In experiments on unstrained NiSe2 (Pa-3), the Debye temperature is 297 K (calorimetric). Within PBEsol, NiSe2 (nickel diselenide) in Pbca, orthorhombic (in the PdSe2 lattice) is found to have a Debye temperature from elastic constants of 196.0 K.
MnFe3Ga4 in P4/mmm (on the lattice of MnFe3Al4) was studied in PBEsol, where its calculated bandgap energy equals 0.00 eV.
GeSi5 in C222, orthorhombic was studied in LDA, where its calculated bandgap energy equals 0.37 eV.
Experimentally, CaC2 (C11, I4/mmm) has a formation enthalpy of -59.8 kJ/mol (298 K). Within rMS-RPBEl, calcium acetylide-II (remark: doubtful: it includes the strain energy of another functional's geometry) is found to have a formation enthalpy of -0.08 eV atom⁻¹.
Within r2SCAN, N3Sr3V in Cmcm, orthorhombic is found to have a mean atomic volume of 18.8 A^3/atom.
Mg2STe3Zn2 in R3m, rhombohedral was studied in WC, where its mean atomic volume equals 28.0 A^3/atom.
Within HSE06, GdTe2 in P4/nmm (+2% uniaxial strain along [001]) is found to have a spin polarization near EF of 10.70 % and a largest atomic spin magnetic moment of 6.896 μB.
Within HSE06, NbO4Tl in P2/c, monoclinic (in the InNbO4 lattice) is found to have a calculated smallest direct gap of 4.030 eV.
Within LAK, MoTa2Ti in Pm-3m, cubic is found to have a density of states N(E) averaged over approximately EF ± 0.4 eV of 1.269 states/eV per atom.
AlLaZn3 in I4mm, tetragonal (under uniaxial strain of -0.8% in the [110] direction) was studied in PBEsol, where its mean atomic volume equals 19.1 A^3/atom.
Within r2SCAN, Al4As5In2P in P3m1, trigonal (in the Ga2Al4As5P lattice) is found to have a bulk modulus K of 97 GPa.
CdScPS in R3m was studied in B3LYP, where its calculated bandgap energy equals 3.08 eV.
Cu3Ge2O6Zn in P4mm, tetragonal (in the Ge2Sn3ZnO6 lattice) was studied in HSE06 (remark: doubtful), where its net magnetization equals 0.25 Bohr magnetons per atom.
Within PBEsol, CCo2In2Y2 in C2/m, monoclinic is found to have a formation enthalpy of -0.36 eV atom⁻¹.
Within MACE-MPA-0 (machine-learned potential), GeIrTi in P-6m2, hexagonal is found to have a bulk modulus K of 200 GPa.
Within WC, Mo5NbTa2 in I4/mmm, tetragonal is found to have a density of states N(E) averaged over approximately EF ± 0.2 eV of 0.539 states/eV per atom.
InIrLiNb in F-43m, cubic was studied in HSE06, where its calculated bandgap energy equals 1.12 eV.
Within AM05, AgCd3CuY3Zn in P-6, hexagonal is found to have a density of states N(E) averaged over approximately EF ± 0.2 eV of 0.754 states/eV per atom.
Within vdW-DF3-opt2, AlCu2GaS4 in I-4, tetragonal is found to have a conduction-band effective mass of 0.18 m_0.
Ir2Sc4Tl in R-3m, rhombohedral was studied in vdW-DF-C09 (remark: doubtful: it includes the strain energy of another functional's geometry), where its formation enthalpy equals -0.66 eV atom⁻¹.
PtCu3 in Pm-3m (-1% biaxial strain in the (110) plane) was studied in TM (remark: doubtful), where its avg. Fermi velocity vF equals 5.127 10⁵ m/s.
NiSn in C2/m, monoclinic was studied in WC, where its density of states N(E) averaged over approximately EF ± 0.2 eV equals 0.360 states/eV per atom.
Within PBEsol, BaFeO6Sb in P312, trigonal (↑↓↑↓ spin stacking of (0001) planes) is found to have a net magnetization of 0.00 Bohr magnetons per atom.
CHf3N3Nb in Amm2, orthorhombic was studied in vdW-DF-cx, where its density of states N(E) averaged over approximately EF ± 0.2 eV equals 0.298 states/eV per atom.
Within PBEsol, LaNbO4 (lanthanum niobate) in I4_1/amd, tetragonal is found to have a Voigt–Reuss–Hill shear modulus of 35.02 GPa, a Young's modulus (Voigt–Reuss–Hill average) of 95.51 GPa, a C11 of 200.5 GPa, a C12 of 50.87 GPa and a C13 of 76.50 GPa.
CoNi3 in P-6m2, hexagonal ((0001) biaxial strain, ε = +1%) was studied in CHGNet 0.3.0 (machine-learned potential), where its mean atomic volume equals 10.9 A^3/atom.
Within HLE16, Ca3V2O8 (calcium orthovanadate) in C2/m, monoclinic (remark: doubtful) is found to have an orientationally averaged effective hole mass (harmonic average) of 3.439 m_0.
Mn2PtTi in P4/mmm, tetragonal (parallel magnetic moments) was studied in LDA, where its calculated bandgap energy equals 0.00 eV.
BGaN2 in P-4m2, tetragonal (under uniaxial strain of +2% in the [110] direction) was studied in vdW-DF2 (remark: doubtful: the result may have an error that comes from the set-up or the analysis), where its conduction-band effective mass equals 0.49 m_0.
Measurements on unstrained ScGe2 (Cmcm) find a band gap of 0 eV (a metal, no gap). Within HISS, ScGe2 (scandium digermanide) in Cmcm, orthorhombic ((001) biaxial strain, ε = -0.8%) is found to have a calculated bandgap energy of 0.00 eV.
Within MACE-MPA-0 (machine-learned potential), Ga3Ni3RuTi in Amm2, orthorhombic is found to have a formation enthalpy of -0.43 eV atom⁻¹.
Within EAM (force field), Mg5Zr4 in I4/mmm, tetragonal is found to have a Voigt–Reuss–Hill shear modulus of 27.81 GPa, a Young's modulus (Voigt–Reuss–Hill average) of 74.82 GPa, a C11 of 118.8 GPa, a C12 of 40.91 GPa, a C13 of 78.04 GPa and a C33 of 100.7 GPa.